IrRh3Ni12 [Imm2] was studied in DFT (r2SCAN), where its magnetic moment per atom equals 0.9 μB/atom. Within DFT (r2SCAN), Sc3Nb3Rh4In6 [Amm2, orthorhombic] is found to have a calculated bandgap of 0.0 eV. Within DFT (r2SCAN), Ti6O [P-31m, trigonal] is found to have a unit-cell edge length a of 5.102 Å, a lattice parameter c of 4.728 Å, a D_calc of 4.723 g/cm3 and an average nearest-neighbor distance ⟨d_NN⟩ of 2.088 Å. In the lab, Ti6O (P-31m) shows a = 5.13, c = 4.74 Å (diffraction). Co10FeCu [Cm, monoclinic] was studied in PET-OMat-S (machine-learned potential) (remark: without LO-TO splitting), where its highest phonon wavenumber at q = 0 (without LO–TO splitting) equals 290 1/cm. TaVPd [P4mm, tetragonal] (at a pressure of 3 GPa) was studied in DFT (r2SCAN), where its volume per atom equals 15 A^3/atom. Within r2SCAN+SOC, Nb2Ti3V4 [P-3m1] (-1% biaxial strain in the (0001) plane) is found to have a volume per atom of 15 A^3/atom. Within rVV10, C8H12S4 [P-1, triclinic] (at a pressure of 1.5 GPa) (remark: doubtful) is found to have a reciprocal of the direction-averaged inverse hole effective mass of 2.192 m_0. rhombohedral double perovskite Ba2BiTaO6 was studied in DFT (PBEsol), where its photon energy at which the absorption coefficient reaches 10 μm⁻¹ equals 3.156 eV, its reflectance R at λ = 589 nm equals 19.89 %, its index of refraction n for 589 nm light equals 2.610, its imaginary part of the refractive index at 589 nm equals 0.000, its index of refraction n for 193 nm light equals 1.805 and its imaginary part of the refractive index at 193 nm equals 1.345. K2PbMnV2O8 [P-3m1, trigonal] (fixed K2BaMnV2O8 cell) was studied in PBEsol+DMFT, where its maximum PM-phase persistent d-shell moment equals 4.816 μB and its max. instantaneous d moment equals 4.835 μB. tin(IV) bromide (SnBr4) [C2/c, monoclinic] (at a pressure of 8 GPa) was studied in DFT (r2SCAN), where its reciprocal of the direction-averaged inverse hole effective mass equals 0.599 m_0. LaYAg3Zn [Cm, monoclinic] (-1% (100) biaxial strain) was studied in DFT (r2SCAN), where its volume per atom equals 22 A^3/atom. Within optB88-vdW, YRh2B2C [I4/mmm, tetragonal] is found to have an electronic DOS in a window of about ±0.2 eV centered on the Fermi energy of 0.350 states/eV per atom. InAlSe3 [Cmc2_1, orthorhombic] (under biaxial strain of +3% in the (010) plane, other dimensions fixed) was studied in r2SCAN+D3(BJ), where its total energy per atom referenced to zero strain equals 17.26 meV/atom and its mean in-plane stress σ_∥ (positive = tensile) equals 3.423 GPa. Y6NiGe2 [P-62m, hexagonal] (+1% (10-10) biaxial strain) was studied in PET-OMAD-S (machine-learned potential), where its volume per atom equals 24 A^3/atom. Within DFT (PBEsol), Ba4WSnO8 [P4/mmm, tetragonal] is found to have a volume per atom of 16 A^3/atom. Within DFT (r2SCAN), Pt2Co5Ni3 [P3m1, trigonal] is found to have an electronic DOS in a window of about ±0.2 eV centered on the Fermi energy of 0.968 states/eV per atom, a spin polarisation of the electronic states near the Fermi level of -70.89 % and a highest spin moment of any atom of 2.068 μB. VSn2 [P6422] was studied in MACE-MPA-0 (machine-learned potential), where its volume per atom equals 20 A^3/atom. In experiments on VSn2 (Fddd), the volume is 20.24 Å³/atom (diffraction). UIr3B2 [P6/mmm, hexagonal] (+1.5% axial strain in the [0001] direction) was studied in OFR2, where its magnetic moment per atom equals 0.3 μB/atom. Within r2SCAN+D3(BJ), TaW3S7Te [P3m1, trigonal] (+3% strain along [11-20], no Poisson relaxation) is found to have an electronic DOS in a window of about ±0.4 eV centered on the Fermi energy of 0.197 states/eV per atom, a total energy per atom referenced to zero strain of 11.20 meV/atom and an applied uniaxial stress (σ > 0 for tension) of 6.103 GPa. Within DFT (r2SCAN), W2Zr3C5 [R-3m, rhombohedral] is found to have an E_f of -0.6 eV/atom. Within WC, ordered GeS0.25Te0.75 [R3m, rhombohedral] (remark: doubtful: it includes the strain energy of another functional's geometry) is found to have an E_f of -0.1 eV/atom. LaNiCuSi2 [P4/nmm] (+1% biaxial strain in the (001) plane) was studied in DFT (r2SCAN), where its relative change in the (001) interplanar spacing equals -0.910 %. Within hybrid DFT (HSE06), C10H14O4Pd [P-1] (remark: doubtful) is found to have a reciprocal of the direction-averaged inverse hole effective mass of 1.776 m_0. Within rev-vdW-DF2, MgAs4S8 [P-1] is found to have an electronic DOS in a window of about ±0.4 eV centered on the Fermi energy of 0.322 states/eV per atom.